First-principles data

We ran WC on NaGe2 (space group P-3m1) and found that its single-crystal elastic constant C13 is 15.42 GPa, its single-crystal elastic constant C33 is 34.43 GPa, its single-crystal elastic constant C44 is 9.24 GPa, its Poisson's ratio νH in the Hill approximation is 0.285, its isotropic aggregate VP is 3.699 km/s and its transverse elastic wave velocity in the polycrystal is 2.027 km/s. We ran PBEsol on sudburyite (PdSb) (space group P63/mmc) (started as P63/mmc) and found that its single-crystal elastic constant C13 is 90.94 GPa, its single-crystal elastic constant C33 is 187.7 GPa, its single-crystal elastic constant C44 is 45.00 GPa, its Poisson's ratio νH in the Hill approximation is 0.371, its isotropic aggregate VP is 4.230 km/s and its transverse elastic wave velocity in the polycrystal is 1.916 km/s. When tetragonal Cd4SeTe3 (space group P-4m2) is calculated with PBEsol, the single-crystal elastic constant C13 is 38.10 GPa, the single-crystal elastic constant C33 is 53.93 GPa, the single-crystal elastic constant C44 is 20.21 GPa, the Poisson's ratio νH in the Hill approximation is 0.352, the isotropic aggregate VP is 3.308 km/s and the transverse elastic wave velocity in the polycrystal is 1.581 km/s. When trigonal VSnSe4 (space group P-3m1) is calculated with PBE+D3(BJ), the single-crystal elastic constant C13 is 24.56 GPa, the single-crystal elastic constant C33 is 43.40 GPa, the single-crystal elastic constant C44 is 11.79 GPa and the largest local spin magnetic moment μ_spin is 1.250 μ_B. When trigonal CuAl3 (space group P-3m1) is calculated with PBE, the single-crystal elastic constant C13 is 70.75 GPa, the single-crystal elastic constant C33 is 145.1 GPa, the single-crystal elastic constant C44 is 38.49 GPa, the Poisson's ratio νH in the Hill approximation is 0.329, the isotropic aggregate VP is 5.952 km/s and the transverse elastic wave velocity in the polycrystal is 3.002 km/s. When CuAu-ordered Ga2AsSb is calculated with PBEsol (remark: doubtful), the single-crystal elastic constant C13 is 41.57 GPa, the single-crystal elastic constant C33 is 93.27 GPa and the single-crystal elastic constant C44 is 42.26 GPa. When rhombohedral Mg3Zn2O5 (space group R-3m) is calculated with PBEsol, the single-crystal elastic constant C13 is 91.35 GPa, the single-crystal elastic constant C33 is 326.5 GPa and the single-crystal elastic constant C44 is 80.73 GPa. We ran PBE on ScGaAl2N4 (space group P3m1) and found that its single-crystal elastic constant C13 is 102.8 GPa, its single-crystal elastic constant C33 is 287.7 GPa, its single-crystal elastic constant C44 is 52.46 GPa, its Poisson's ratio νH in the Hill approximation is 0.306, its isotropic aggregate VP is 8.272 km/s and its transverse elastic wave velocity in the polycrystal is 4.375 km/s. When trigonal Al3P2As (space group P3m1) is calculated with PBEsol+D3(BJ)-ATM, the single-crystal elastic constant C13 is 47.51 GPa, the single-crystal elastic constant C33 is 162.6 GPa and the single-crystal elastic constant C44 is 38.21 GPa. When trigonal Ga4Se3S (space group P3m1) is calculated with PBE+D3(BJ), the single-crystal elastic constant C13 is 10.13 GPa, the single-crystal elastic constant C33 is 39.39 GPa, the single-crystal elastic constant C44 is 9.47 GPa and the Poisson's ratio νH in the Hill approximation is 0.246. We ran PBE on trigonal Cs2NaI3 (space group P-3m1) and found that its single-crystal elastic constant C13 is 8.44 GPa, its single-crystal elastic constant C33 is 18.44 GPa and its single-crystal elastic constant C44 is 7.60 GPa. When tetragonal AlNi (space group P4/mmm) (at the lattice parameters of AlCu) is calculated with r2SCAN, the single-crystal elastic constant C13 is 97.31 GPa, the single-crystal elastic constant C33 is 114.8 GPa, the single-crystal elastic constant C44 is 93.53 GPa, the largest local spin magnetic moment μ_spin is 0.000 μ_B, the Poisson's ratio νH in the Hill approximation is 0.285 and the isotropic aggregate VP is 5.790 km/s. Experiment gives AlNi (Pm-3m) a Poisson's ratio of 0.31 (single crystal, aggregate average of measured single-crystal constants). We ran PBE on rhombohedral GaSc4N5 (space group R-3m) and found that its single-crystal elastic constant C13 is 88.40 GPa, its single-crystal elastic constant C33 is 413.7 GPa, its single-crystal elastic constant C44 is 102.6 GPa, its Poisson's ratio νH in the Hill approximation is 0.249, its isotropic aggregate VP is 8.682 km/s and its transverse elastic wave velocity in the polycrystal is 5.018 km/s. When hexagonal Ga2TeSe (space group P63mc) is calculated with LDA, the single-crystal elastic constant C13 is 12.02 GPa, the single-crystal elastic constant C33 is 35.84 GPa, the single-crystal elastic constant C44 is 9.59 GPa and the Poisson's ratio νH in the Hill approximation is 0.250. When rhombohedral NaInF4 (space group R-3m) is calculated with PBE, the single-crystal elastic constant C13 is 30.05 GPa, the single-crystal elastic constant C33 is 70.07 GPa, the single-crystal elastic constant C44 is 24.20 GPa, the Poisson's ratio νH in the Hill approximation is 0.322, the isotropic aggregate VP is 4.422 km/s and the transverse elastic wave velocity in the polycrystal is 2.267 km/s. We ran PBE on trigonal HfSiC2 (space group P3m1) and found that its single-crystal elastic constant C13 is 97.69 GPa, its single-crystal elastic constant C33 is 360.9 GPa, its single-crystal elastic constant C44 is 15.69 GPa and its Poisson's ratio νH in the Hill approximation is 0.361. When tetragonal Pt2GeSi (space group P4/mmm) is calculated with PBE, the single-crystal elastic constant C13 is 152.9 GPa, the single-crystal elastic constant C33 is 182.6 GPa, the single-crystal elastic constant C44 is 15.76 GPa, the Poisson's ratio νH in the Hill approximation is 0.455, the isotropic aggregate VP is 3.718 km/s and the transverse elastic wave velocity in the polycrystal is 1.066 km/s. When trigonal Sc2Ge2Te5 (space group P-3m1) is calculated with rVV10, the single-crystal elastic constant C13 is 20.49 GPa, the single-crystal elastic constant C33 is 54.99 GPa and the single-crystal elastic constant C44 is 16.96 GPa. When tetragonal LaSc2S4Cl (space group P4/mmm) is calculated with r2SCAN, the single-crystal elastic constant C13 is 36.11 GPa, the single-crystal elastic constant C33 is 80.06 GPa, the single-crystal elastic constant C44 is 8.29 GPa, the Poisson's ratio νH in the Hill approximation is 0.365, the isotropic aggregate VP is 5.390 km/s and the transverse elastic wave velocity in the polycrystal is 2.485 km/s. We ran AM05 on tetragonal CaIn2Te4 (space group I-4) and found that its single-crystal elastic constant C13 is 19.05 GPa, its single-crystal elastic constant C33 is 15.87 GPa, its single-crystal elastic constant C44 is 7.37 GPa, its Poisson's ratio νH in the Hill approximation is 0.352, its isotropic aggregate VP is 2.414 km/s and its transverse elastic wave velocity in the polycrystal is 1.153 km/s. We ran PBE on hcp Hf (space group P63/mmc) and found that its single-crystal elastic constant C13 is 68.77 GPa, its single-crystal elastic constant C33 is 197.5 GPa, its single-crystal elastic constant C44 is 53.73 GPa, its Poisson's ratio νH in the Hill approximation is 0.281, its isotropic aggregate VP is 3.723 km/s and its transverse elastic wave velocity in the polycrystal is 2.053 km/s. When it is measured, the C13 is 66.1 GPa (single crystal, 298 K), the C33 is 196.9 GPa (α, hcp, single crystal, 298 K, adiabatic), the C44 is 55.7 GPa (single crystal, 300 K), the Poisson's ratio is 0.26 (hcp, 298 K), the longitudinal speed of sound is 3671 m/s, or 3.671 km/s and the transverse speed of sound is 2 km/s (hcp). When SnSi4C5 (space group I-4m2) is calculated with GFN1-xTB (tight binding), the single-crystal elastic constant C13 is 134.3 GPa, the single-crystal elastic constant C33 is 298.3 GPa and the single-crystal elastic constant C44 is 142.0 GPa. When trigonal Mg2Cl3Br (space group P3m1) is calculated with LDA, the single-crystal elastic constant C13 is 11.21 GPa, the single-crystal elastic constant C33 is 31.39 GPa and the single-crystal elastic constant C44 is 7.84 GPa. We ran GFN1-xTB (tight binding) on rhombohedral B6N5Sb (space group R32) (remark: doubtful: it relaxed to a cell whose proportions differ from the given one's by over 8%) and found that its single-crystal elastic constant C13 is 15.74 GPa, its single-crystal elastic constant C33 is 43.59 GPa and its single-crystal elastic constant C44 is 13.53 GPa.